Computed values

Within HSE06, Ag2SrSe2 [C2/c] is found to have a volume per atom of 26 Å3/atom. Within LDA, InSbSe3 [P3m1] is found to have a volume per atom of 26 Å3/atom. Within MACE-MPA-0 (machine-learned potential), MgMnSe2 [P4/mmm] (at 2.5 GPa) (remark: not the ground state) is found to have a volume per atom of 20 Å3/atom. Within PBEsol, NiAs-type aluminum arsenide [P6_3/mmc] (+2% uniaxial strain along [0001]) is found to have a volume per atom of 18 Å3/atom. When unstrained AlAs (F-43m) is measured, the volume is 22.67 Å³/atom (diffraction).